Calculated properties

When SrO (Fm-3m) at ambient pressure is measured, the melting point is 2804 K (handbook value). rocksalt strontium monoxide (Fm-3m) (2 GPa) was studied in r²SCAN, where its melting point equals 3028 K.